First-principles data

Task: estimate the r2SCAN result for the (001) face of BaPdAuIn2 (P4/nmm, No. 129) (outermost layer Ba, subsurface In).
Answer: WF 1.77 eV

Q: What does r2SCAN give for the (110) face of VCoB3 (Cmcm, No. 63) (outermost layer V, subsurface Co)?
A: The WF is 4.35 eV.

Task: estimate the r2SCAN result for the (101) face of BaNiSn3 (I4mm, No. 107) (outermost layer half a plane of Ba, subsurface Sn and Sn).
Answer: WF 2.67 eV

Q: What does r2SCAN give for the (114) face of Cu3SiO4 (I-42m, No. 121) (outermost layer half a plane of Cu, subsurface CuSiO)?
A: The WF is 5.18 eV.

Task: estimate the r2SCAN result for the (001) face of CaRh2B2 (Fddd, No. 70) (outermost layer Rh, subsurface CaB2).
Answer: WF 3.21 eV

Q: What does r2SCAN give for the (111) face of Sr21In8Pb7 (Fm-3m, No. 225) (outermost layer 3 Sr, subsurface 3 Sr and 3 Pb)?
A: The WF is 2.66 eV.

Q: What does r2SCAN give for the (010) face of Mn2Ir (Cmcm, No. 63) (outermost layer Mn, subsurface Ir)?
A: The WF is 4.42 eV.

Q: What does r2SCAN give for the (11-1) surface of Fe3Ga4 (C2/m) (ending in half a plane of Fe over FeGa)?
A: The WF is 4.10 eV.

Task: estimate the r2SCAN result for the (10-10) face of LaIr3B2 (P6/mmm, No. 191) (outermost layer B, subsurface 2 Ir).
Answer: WF 5.24 eV

Q: What does r2SCAN give for the (10-12) face of LaAuSn (P63mc, No. 186) (outermost layer half a plane of Au, subsurface Sn and 2 La)?
A: The WF is 3.22 eV.

Q: What does r2SCAN give for the (111) face of YbSe2 (P4/nmm, No. 129) (outermost layer Yb, subsurface Se)?
A: The WF is 4.80 eV.

Task: estimate the r2SCAN result for the (100) surface of BaVO3 (Pm-3m) (ending in BaO over VO2).
Answer: WF 1.16 eV

Q: What does r2SCAN+rVV10 give for the (100) face of inverse perovskite La3InO (outermost layer LaIn, subsurface La2O)?
A: The WF is 2.74 eV.

Q: What does r2SCAN give for the (001) face of MnSiON (Pca21, No. 29) (outermost layer Si, subsurface MnN)?
A: The WF is 4.58 eV.

Task: estimate the r2SCAN+rVV10 result for the (001) face of plutonium diantimonide (Cmce, No. 64) (outermost layer Sb, subsurface Pu).
Answer: WF 4.68 eV

Task: estimate the r2SCAN result for the (100) face of beta-W-type Nb3In (outermost layer Nb, subsurface Nb2In).
Answer: WF 3.73 eV

Task: estimate the r2SCAN result for the (100) face of MnCo2Al3 (P4/mmm, No. 123) (outermost layer half a plane of MnCo2, subsurface 3 Al).
Answer: WF 3.96 eV

When P (black phosphorus, Cmce) is measured, the work function is 4.03 eV (bulk, before Cs2CO3 deposition, in situ UPS).
Q: What does r2SCAN+rVV10 give for the (01-15) face of A7 elemental phosphorus (R-3m, No. 166) (outermost layer P, subsurface P)?
A: The WF is 4.68 eV.

Q: What does r2SCAN give for the (001) face of RuAl6 (Cmcm, No. 63) (outermost layer half a plane of Al, subsurface Al)?
A: The WF is 4.32 eV.

Task: estimate the r2SCAN result for the (100) face of YCuAgIn (F-43m, No. 216) (outermost layer half a plane of CuAg, subsurface YIn).
Answer: WF 3.94 eV

Q: What does r2SCAN give for the (010) face of MgZr3PdPt2In2 (Amm2, No. 38) (outermost layer Zr, subsurface Pt)?
A: The WF is 4.06 eV.

Q: What does r2SCAN give for the (110) face of YCo2Al10 (Cmcm, No. 63) (outermost layer half a plane of Al, subsurface 2 Al)?
A: The WF is 4.12 eV.

Task: estimate the r2SCAN result for the (0001) surface of NdZnSn (P63/mmc) (ending in Nd over Zn).
Answer: WF 3.03 eV

Task: estimate the r2SCAN result for the (100) face of L12 Ni3Pd (Pm-3m, No. 221) (outermost layer NiPd, subsurface 2 Ni).
Answer: WF 4.88 eV

Q: What does r2SCAN give for the (102) surface of SrIrO4 (Pbcm) (ending in O over O and O)?
A: The WF is 5.28 eV.

Task: estimate the r2SCAN+rVV10 result for the (001) face of In4As3Te (I-42m, No. 121) (outermost layer half a plane of In, subsurface 2 As).
Answer: WF 3.76 eV

Q: What does r2SCAN give for the (11-21) face of WAl2 (P6422, No. 181) (outermost layer WAl2, subsurface WAl2 and WAl2)?
A: The WF is 4.57 eV.

Q: What does r2SCAN give for the (11-21) face of DyIrIn (P-62m, No. 189) (outermost layer IrIn, subsurface Dy)?
A: The WF is 3.96 eV.

When La (A3 (hexagonal), P63/mmc) is measured, the work function is 3.3 eV (thermionic emission).
Task: estimate the r2SCAN result for the (10-10) face of dhcp lanthanum metal (outermost layer half a plane of La, subsurface La).
Answer: WF 2.88 eV

Q: What does r2SCAN give for the (0001) face of Zr2Co3Sn2 (R3m, No. 160) (outermost layer Zr, subsurface Co and Sn)?
A: The WF is 2.87 eV.

Q: What does r2SCAN give for the (001) face of SmPtSn (Pnma, No. 62) (outermost layer Sm, subsurface PtSn)?
A: The WF is 3.14 eV.

Measurements on the (001) surface of CaFe2As2 (I4/mmm) find a work function of 2.7 eV (122-type iron arsenide, (001) face, photoemission spectroscopy).
Q: What does r2SCAN give for the (001) face of calcium iron arsenide (I4/mmm, No. 139) (outermost layer As, subsurface 2 Fe)?
A: The WF is 5.45 eV.